crystal, space group, system, method, remark, result, measured
Mn2PtPd5, No. 123, -, LDA, -, "near-Fermi-level density of states (DOS, window half-width ≈ 0.2 eV) 1.034 states/eV per atom; spin polarization near the Fermi level -2.94 %; largest on-site spin moment 3.801 μ_B", -
cobalt digermanide, No. 164, -, PBE, -, "near-Fermi-level density of states (DOS, window half-width ≈ 0.2 eV) 0.701 states/eV per atom; spin polarization near the Fermi level -15.70 %; largest on-site spin moment 0.325 μ_B", -
MnP-type zirconium monotelluride, -, +1% axial strain along [100] at fixed cross-section, PBEsol, -, "near-Fermi-level density of states (DOS, window half-width ≈ 0.2 eV) 0.406 states/eV per atom", -
ReGa2, No. 194, -, PBE, -, "near-Fermi-level density of states (DOS, window half-width ≈ 0.2 eV) 0.344 states/eV per atom", -
Hf2GeO6, No. 139, -, PBEsol, doubtful, "near-Fermi-level density of states (DOS, window half-width ≈ 0.2 eV) 0.014 states/eV per atom", -
Sn2Al5, No. 139, -, AM05, -, "near-Fermi-level density of states (DOS, window half-width ≈ 0.2 eV) 0.441 states/eV per atom", -
TiVP2S6, -, "sheet, +0.8% biaxial strain in its plane", PBE, doubtful, "near-Fermi-level density of states (DOS, window half-width ≈ 0.2 eV) 0.277 states/eV per atom; spin polarization near the Fermi level -99.73 %; largest on-site spin moment 1.799 μ_B", -
hcp gold, -, -, LDA+SOC, doubtful, "near-Fermi-level density of states (DOS, window half-width ≈ 0.2 eV) 0.334 states/eV per atom", -
titanium(III) oxide chloride, No. 59, -, LDA, -, "near-Fermi-level density of states (DOS, window half-width ≈ 0.2 eV) 0.461 states/eV per atom", -
MnFePd3Pt3, No. 38, -, LDA, -, "near-Fermi-level density of states (DOS, window half-width ≈ 0.2 eV) 0.838 states/eV per atom; spin polarization near the Fermi level -4.63 %; largest on-site spin moment 3.601 μ_B", -
NbW, No. 221, -, r2SCAN, -, "near-Fermi-level density of states (DOS, window half-width ≈ 0.2 eV) 0.557 states/eV per atom", -
BaTaO3, Pm-3m, -, PBE, -, "near-Fermi-level density of states (DOS, window half-width ≈ 0.2 eV) 0.246 states/eV per atom; Voigt–Reuss–Hill shear modulus 93.17 GPa; Young's modulus (Voigt–Reuss–Hill average) 238.0 GPa; elastic stiffness constant C11 341.4 GPa; elastic stiffness constant C12 96.50 GPa; elastic stiffness constant C44 77.52 GPa", -
cobalt monogermanide, No. 221, fixed CoFe cell, PBE, -, "near-Fermi-level density of states (DOS, window half-width ≈ 0.2 eV) 0.852 states/eV per atom; mean Fermi speed 2.822 10⁵ m/s; spin polarization near the Fermi level -52.92 %; largest on-site spin moment 0.562 μ_B", -
Nb2Cr2CN, No. 99, (001)-plane biaxial strain: -0.75%, PBEsol, -, "near-Fermi-level density of states (DOS, window half-width ≈ 0.2 eV) 0.398 states/eV per atom; strain-induced change in total energy 2.680 meV per atom; mean in-plane stress σ_∥ (positive = tensile) -5.263 GPa", -
In2Cu, No. 225, optimized at 20 GPa from an initial I4/mmm cell, PBEsol, -, "near-Fermi-level density of states (DOS, window half-width ≈ 0.2 eV) 0.262 states/eV per atom; mean Fermi speed 13.43 10⁵ m/s; H − H(Fm-3m) 0.00 meV per atom", -
CsCl-type AlRu, -, fixed TiRu cell, PBE, -, "near-Fermi-level density of states (DOS, window half-width ≈ 0.2 eV) 0.912 states/eV per atom; mean Fermi speed 4.942 10⁵ m/s; Voigt–Reuss–Hill shear modulus 83.36 GPa; Young's modulus (Voigt–Reuss–Hill average) 210.0 GPa; elastic stiffness constant C11 236.3 GPa; elastic stiffness constant C12 100.0 GPa", "unstrained AlRu (Pm-3m): shear modulus = 106 GPa (polycrystal, experimental column of Table 8), Young's modulus = 271 GPa (polycrystal, experimental column of Table 8)"